DFT results

## ordered NiGe₀.₂₅Si₀.₇₅ in R3, #146
MACE-MPA-0 (machine-learned potential) results
bulk elastic modulus: 174 GPa

## antiperovskite Sc₃BIn in Pm3̄m, #221
GGA-PBEsol results
bulk elastic modulus: 83 GPa

## TiVC2 in P4/mmm
GGA-PBE results
bulk elastic modulus: 276 GPa

## ordered Mg₀.₇₅Zn₀.₂₅O in P4/mmm, #123
GGA-PBEsol results
bulk elastic modulus: 167 GPa

## B1 InN
SCAN results
bulk elastic modulus: 197 GPa
experiment: bulk modulus 170 GPa (rocksalt)

## tiemannite (HgSe)
SCAN results
bulk elastic modulus: 51 GPa
experiment: bulk modulus 51.6 GPa (zinc blende, high-pressure elastic constant measurement)

## B₄P₂AsSb in R3m, #160
PET-OMat-S (machine-learned potential) results
bulk elastic modulus: 129 GPa

## WTi₄CN₄ in P3m1, #156
PET-OMat-S (machine-learned potential) results
bulk elastic modulus: 266 GPa

## PbGe₂SeTe₂ in P3m1, #156
MACE-MPA-0 (machine-learned potential) results
bulk elastic modulus: 29 GPa

## chalcopyrite-type ZnGeP₂
revPBE+D3(BJ) results
bulk elastic modulus: 87 GPa
experiment: bulk modulus 79 GPa (energy-dispersive x-ray diffraction in a diamond anvil cell)

## Ag₂HfBaSb₄ in P4mm, #99
PET-OMAD-S (machine-learned potential) results
bulk elastic modulus: 60 GPa

## NaCl-type BaSe
PET-OMat-S (machine-learned potential) results
bulk elastic modulus: 35 GPa
experiment: bulk modulus 41.5 GPa

## zinc-blende GaAs in F-43m
r²SCAN results
bulk elastic modulus: 72 GPa
experiment: bulk modulus 76.9 GPa (extrapolated to 0 K)

## ZnOsYLu in F4̄3m, #216
PET-MAD-S 1.6 (machine-learned potential) results
bulk elastic modulus: 97 GPa

## cubic perovskite ZrBaO₃
CHGNet 0.3.0 (machine-learned potential) results
bulk elastic modulus: 149 GPa

## wurtzite AlP in P6₃mc, #186
WC results
bulk elastic modulus: 87 GPa
experiment: AlP (F-43m): bulk modulus 95 GPa